Al3CuNiCo [Cmcm, No. 63] (9 GPa) was studied in r²SCAN, where its cell parameter a equals 4.064 Å, its b-axis length equals 8.316 Å, its unit cell dimension c equals 8.217 Å, its calculated density equals 6.269 g/cm³, its average nearest-neighbour interatomic distance equals 2.398 Å and its d_min(Co–first shell) equals 2.377 Å. Within MACE-MPA-0 (machine-learned potential), Cr2CuScS4 [P4/mmm, No. 123] is found to have a volume per atom of 16.9 Å³/atom. In the lab, PbCl2 (Pnma) shows a volume of 25.91 Å³/atom (diffraction). cotunnite (PbCl2) [Pnma] was studied in r²SCAN, where its volume per atom equals 26.7 Å³/atom. As measured, unstrained FeCo (Pm-3m) has an ordered moment of 2.9 μB (for Fe). Within GGA-PBE, FeCo [R-3m] (on the lattice of FePd) is found to have an electronic DOS in a window of about ±0.2 eV centered on the Fermi energy of 1.192 states/eV per atom, an average vF of 2.653 10⁵ m/s, a spin polarization P close to the Fermi level of -72.76 % and a maximum spin magnetic moment on a single atom of 2.778 μB. Al3In2CuO8 [Cm, No. 8] ((001) biaxial strain, ε = -0.8%) was studied in GGA-PBE, where its maximum first-shell bond length around aluminum equals 2.006 Å and its strain along the (001) plane normal equals 0.870 %. Within GGA-PBE, BiLi6NaO6 [R-3m, No. 166] (remark: without LO-TO splitting) is found to have a highest optical phonon frequency at Γ of 572 cm^-1. Within MACE-MPA-0 (machine-learned potential), CoCrBe2 [Fm-3m, No. 225] is found to have a lowest optical-branch frequency at the BZ center (negative for an imaginary mode) of 164.3 cm^-1. HfSiC2 [P63mc, No. 186] was studied in GGA-PBE, where its electron effective mass equals 0.34 m0. Within GGA-PBE, GaB2N2P [P3m1] (at 10 GPa) is found to have a calculated Eg^dir of 1.501 eV. ordered W0.75Mo0.25Se2 [Imm2, No. 44] ((001) biaxial strain, ε = +1%) was studied in GFN1-xTB (tight binding), where its harmonic mean of the directional hole effective masses equals 1.167 m0. Within SCAN, CsMn2P2 [I4/mmm] is found to have a net spin moment of 0.82 Bohr magnetons per atom. Within GGA-PBEsol, Mo5B6 [Cmmm] (on the lattice of Ta5B6) is found to have an electronic DOS in a window of about ±0.4 eV centered on the Fermi energy of 0.472 states/eV per atom. Within HSE, BaTi2SnO6 [P4/mmm] is found to have a calculated electronic band gap of 2.45 eV. Within GGA-PBEsol, chalcopyrite BeGeP2 (+1.5% uniaxial deformation along [001]) (remark: without LO-TO splitting) is found to have a highest optical phonon frequency at Γ of 610 cm^-1. Within GGA-PBEsol, Hf2SrBaO6 [P4/mmm, No. 123] is found to have an electron effective mass of 0.45 m0. Al2LuLaO6 [Pmma, No. 51] (Pmma ordering, 67% unlike pairs) was studied in GGA-PBE, where its calculated density equals 7.261 g/cm³, its average nearest-neighbour interatomic distance equals 1.986 Å, its cell parameter a equals 7.513 Å, its b-axis length equals 5.309 Å and its unit cell dimension c equals 5.319 Å. Li4Ti2SiGeO10 [P-4m2] was studied in GGA-PBE, where its E_f equals -2.52 eV per atom. Within r2SCAN+rVV10, Y2Tl2S3O [Pm, No. 6] ((001) biaxial strain, ε = +2%) is found to have a harmonic mean of the directional hole effective masses of 0.441 m0. InSc6N7 [R-3m, No. 166] ((0001) biaxial strain, ε = +1.5%) was studied in GGA-PBEsol, where its volume per atom equals 11.6 Å³/atom. strontium hexaboride (SrB6) [Pm-3m, No. 221] (-2.4% uniaxial deformation along [110]) was studied in PET-OMAD-S (machine-learned potential) (remark: without LO-TO splitting), where its highest optical phonon frequency at Γ equals 1207 cm^-1. Within GGA-PBEsol, silicon diselenide (SiSe2) [P6222, No. 180] is found to have a harmonic mean of the directional hole effective masses of 0.823 m0. Within revPBE, Ti8C5 [R-3m, No. 166] (8 GPa) is found to have a calculated electronic band gap of 0.00 eV. Within PBE+D3, demicheleite-(Br) (bismuth sulfobromide) is found to have an electron effective mass of 0.39 m0. ordered Hf0.6Zr0.4N [Immm, No. 71] was studied in SevenNet-l3i5 (machine-learned potential), where its E_f equals -1.77 eV per atom.